Q: What does HSE06 give for OsSi4P4 (P1) (-1.5% uniaxial strain along [010])?
A: The calculated min. direct gap is 2.589 eV.

Q: What does PBEsol give for TiNb2Mo3 intermetallic (Amm2)?
A: The intrinsic resistivity at 300 K is 14.8 μΩ-cm.

Task: estimate the PBEsol result for the palladium ruthenium fluoride PdRuF6 (R-3) (+1% biaxial strain parallel to (0001)).
Answer: lowest ω_opt(Γ) (< 0 if imaginary) 130.2 cm⁻¹

Task: estimate the HSE06 result for H2CdO2 (Cm) (+3% biaxial strain in the (001) plane, other dimensions held).
Answer: calculated energy band gap 3.35 eV
When H2CdO2 (P-3m1) is measured, the band gap is 4.45 eV (nanostructure, 40 nm, optical absorption).

Q: What does HSE06 give for the cesium thorium tin sulfide Cs2ThSnS4 (P2/m)?
A: The mass per unit volume is 4.888 g/cm3, the average nearest-neighbour interatomic distance is 2.988 angstrom, the cell parameter a is 7.437 angstrom, the cell length b is 4.263 angstrom, the lattice parameter c is 8.339 angstrom and the cell angle beta (conventional cell) is 106.8 °.

Q: What does SevenNet-0+D3(BJ) (machine-learned potential) give for CuSiO3 (Pmma) (+0.5% biaxial strain parallel to (001)) (remark: not the ground state)?
A: The V/N is 11.4 Å³ per atom.
In experiments on unstrained CuSiO3 (R-3), the volume is 15.50 Å³/atom (diffraction).

Task: estimate the HSE06 result for NiSbAs (P21/c) (on the lattice of IrSbAs).
Answer: calculated energy band gap 0.00 eV

Q: What does PBEsol give for NaKSeO4 (I-4)?
A: The lowest ω_opt(Γ) (< 0 if imaginary) is 60.81 cm⁻¹, the average high-frequency dielectric constant is 2.091, the zero-frequency electronic refractive index (directional average) is 1.446 and the optical birefringence (extraordinary minus ordinary) is -0.003.